Simulation summary

M'-yttrium orthotantalate, initial structure: P2/c by DFT (PBEsol) => volume per atom 12.1 Å³/atom; vs observed: volume = 12.21 Å³/atom (diffraction)
Zn$_6$GaAl$_3$O$_{12}$ (Cm) by SevenNet-l3i5 (machine-learned potential) => wavenumber of the lowest-lying optical phonon at the Brillouin zone centre (negative if imaginary) 60.82 1/cm
HfNbSi$_4$ (Amm2) by DFT (PBEsol) => calculated density 6.955 g cm⁻³, nearest-neighbor distance averaged over all atoms 2.534 Å, cell parameter a 3.617 Å, b-axis lattice constant 3.597 Å, c 14.08 Å, ⟨d$_{NN}$⟩ (Nb site, 10-fold coordination) 2.704 Å
CuIn$_2$SnO$_6$ (P$\bar{6}$m2), biaxial ε$_∥$ = +1%, (0001) plane by DFT (PBEsol) => volume per atom 12.6 Å³/atom
Fe$_7$Pd (Cmmm), uniaxial [100] strain of +2% by CHGNet 0.3.0 (machine-learned potential) => volume per atom 12.3 Å³/atom
K$_2$NaScF$_6$ (P4/mmm) by DFT (PBE) => volume per atom 16.1 Å³/atom; vs observed: K2NaScF6 (Fm-3m): volume = 15.20 Å³/atom (diffraction)
indium sesquitelluride, ultrathin sheet, both in-plane lattice constants changed by +1.5% by DFT (LDA) => D(E) averaged from about 0.2 eV below to about 0.2 eV above E$_F$ 0.427 states/eV per atom, strain energy 3.541 meV/atom, mean normal membrane stress (tension positive) 1.214 N/m
Sr$_3$Hf$_2$ZrO$_9$ (P4/mmm), biaxial ε$_∥$ = +1.5%, (001) plane by SevenNet-l3i5 (machine-learned potential) => strain energy 7.216 meV/atom, average in-plane stress (tensile positive) 5.193 GPa
Cs2SnCl6 (Fm-3m), at 1 GPa by RPBE (remark: doubtful) => harmonic mean of the directional hole effective masses 1.533 m_0
La$_2$ZnVO$_6$ (P4/mmm) by DFT (PBEsol) => D(E) averaged from about 0.2 eV below to about 0.2 eV above E$_F$ 0.304 states/eV per atom, spin polarisation of the electronic states near the Fermi level 75.64 %, largest atomic spin magnetic moment 0.729 μ_B
bismuth sesquioxide (P$\bar{3}$m1), at 4.5 GPa by PET-OMAD-S (machine-learned potential) (remark: without LO-TO splitting) => highest-frequency Γ mode without LO–TO splitting 422 1/cm
monoclinic Al2 Lu1 O6 Y1 (P2_1/c, No. 14) by SevenNet-l3i5 (machine-learned potential) => wavenumber of the lowest-lying optical phonon at the Brillouin zone centre (negative if imaginary) -85.11 1/cm
Mg$_2$BiTe$_2$ (P6$_3$/mmc) by optB88-vdW => D(E) averaged from about 0.2 eV below to about 0.2 eV above E$_F$ 0.826 states/eV per atom
ReMn$_3$Zn$_4$ (P4/mmm) by DFT (PBEsol) => ΔH$_f$ 0.21 eV atom⁻¹
CuPt-ordered InGaP$_2$ (R3m), biaxial ε$_∥$ = +2%, (0001) plane by DFT (PBE) => wavenumber of the lowest-lying optical phonon at the Brillouin zone centre (negative if imaginary) 65.17 1/cm
PbSi$_2$Ge$_3$ (I$\bar{4}$m2) by DFT (PBEsol) => calculated density 5.494 g cm⁻³, nearest-neighbor distance averaged over all atoms 2.469 Å, cell parameter a 4.068 Å, c 17.58 Å, ⟨d$_{NN}$⟩ (Pb site, 4-fold coordination) 2.664 Å